{"compound": "RhAuPb4", "space_group": "I422, #97", "system": "uniaxial strain ∥ [110]: -1.6%", "method": "GGA-PBE", "calculated electronic band gap [eV]": 0.00}
{"compound": "TiHfCN", "space_group": "P4/mmm, #123", "method": "GGA-PBE", "bulk modulus B_0 [GPa]": 258}
{"compound": "In2NAs", "space_group": "R3m, #160", "method": "LDA", "V/N [Å3/atom]": 20.9}
{"compound": "Rb2MgCoF6", "space_group": "P4/mmm", "method": "PBE+U", "lattice parameter a [Å]": 4.118, "lattice constant c [Å]": 8.419}
{"compound": "Pd2PtNi5", "space_group": "Cmmm, #65", "method": "GGA-PBEsol", "V/N [Å3/atom]": 12.2}
{"compound": "Y3Sc3GaN7", "space_group": "R3m, #160", "method": "GGA-PBE", "crystal density [g/cc]": 5.346, "mean nearest-neighbour distance [Å]": 2.306, "lattice parameter a [Å]": 3.310, "lattice constant c [Å]": 55.90, "mean bond length between the Ga site and its 6 nearest neighbours [Å]": 2.243}
{"compound": "WReS2Se2", "space_group": "Pm, #6", "method": "LDA", "DOS near E_F (about ±0.4 eV) [states/eV per atom]": 0.185}
{"compound": "K2Be2AsSb", "space_group": "P-6m2", "method": "HSE06@PBE", "calculated electronic band gap [eV]": 1.15}
{"compound": "Ru", "space_group": "Im-3m", "method": "r²SCAN", "remark": "doubtful: the cell is unstable against strain in DFT", "elastic tensor component C11 [GPa]": 60.85, "elastic tensor component C12 [GPa]": 431.4, "elastic tensor component C44 [GPa]": 186.6}
{"compound": "rutile germania", "method": "r²SCAN", "calculated smallest direct gap [eV]": 2.300, "observed": "band gap 4.68 eV (rutile, 10 K, optical absorption)"}
{"compound": "HfCrCN", "space_group": "R3m", "system": "at 5 GPa", "method": "GGA-PBE", "lattice parameter a [Å]": 3.137, "lattice constant c [Å]": 14.64, "crystal density [g/cc]": 10.24, "mean nearest-neighbour distance [Å]": 2.141, "mean bond length between the Cr site and its 6 nearest neighbours [Å]": 2.139}
{"compound": "tantalum phosphide (TaP)", "space_group": "P-6m2, #187", "method": "vdW-DF-C09", "V/N [Å3/atom]": 15.6}
{"compound": "ordered GeTe0.5Se0.5", "space_group": "Pmc2_1, #26", "method": "rev-vdW-DF2", "lattice parameter a [Å]": 4.081, "length of lattice vector b [Å]": 4.409, "lattice constant c [Å]": 11.59, "crystal density [g/cc]": 5.602, "mean nearest-neighbour distance [Å]": 2.639, "minimum first-shell distance around Te [Å]": 2.798}
{"compound": "LaAlNb2O8", "space_group": "Cm, #8", "method": "rSCAN", "electron band mass [mₑ]": 1.27}
{"compound": "wurtzite magnesium telluride", "system": "+0.5% biaxial strain parallel to (0001)", "method": "r²SCAN", "electron band mass [mₑ]": 0.20}
{"compound": "Ga5AlN6", "space_group": "Cm, #8", "system": "-1.2% biaxial strain parallel to (001)", "method": "GFN1-xTB (tight binding)", "strain-induced change in total energy [meV per atom]": 2.537, "average in-plane stress (tensile positive) [GPa]": -2.659}
{"compound": "α-LiAlO2", "space_group": "R-3m", "system": "+1.2% biaxial strain in the (0001) plane", "method": "GGA-PBE", "wavenumber of the lowest-lying optical phonon at the Brillouin zone centre (negative if imaginary) [cm⁻¹]": 218.7, "mean high-frequency relative permittivity": 3.123}
{"compound": "Y3AlO6", "space_group": "Cm", "system": "+2.4% biaxial strain in the (001) plane, other dimensions held", "method": "GGA-PBEsol", "electron band mass [mₑ]": 0.45}
{"compound": "Ba2BiTaO6", "space_group": "Pmm2, #25", "system": "+4.5% biaxial strain parallel to (100)", "method": "HSE06@PBE", "calculated smallest direct gap [eV]": 3.143, "observed": "Ba2BiTaO6 (R-3): band gap 3.2 eV (film, 40 nm, optical absorption)"}
{"compound": "hexagonal diamond silicon", "method": "LDA", "remark": "doubtful: the gap is so narrow that the bands may be inverted", "electron band mass [mₑ]": 0.27, "observed": "Si (phase not stated): electron mass 0.19 m_e (light electrons (smaller of two masses))"}
{"compound": "SnGeSiN4", "space_group": "Pm, #6", "system": "(100) biaxial strain, ε_∥ = -1.5%, ε_⊥ = 0", "method": "GGA-PBE", "strain-induced change in total energy [meV per atom]": 5.847, "average in-plane stress (tensile positive) [GPa]": -4.660}
{"compound": "K3Mo2O7I", "space_group": "P6_3/mmc, #194", "method": "GGA-PBEsol", "orientationally averaged effective hole mass (harmonic average) [mₑ]": 5.523, "Hill-averaged shear modulus G_H [GPa]": 8.38, "VRH-averaged elastic modulus E [GPa]": 22.66, "elastic tensor component C11 [GPa]": 31.90, "elastic tensor component C12 [GPa]": 16.88}
{"compound": "NaAsNBr", "space_group": "R3m, #160", "method": "PET-MAD-S 1.6 (machine-learned potential)", "wavenumber of the lowest-lying optical phonon at the Brillouin zone centre (negative if imaginary) [cm⁻¹]": 59.41}
{"compound": "AuCuSn2", "space_group": "P-3m1", "method": "PET-MAD-S 1.6 (machine-learned potential)", "V/N [Å3/atom]": 20.7}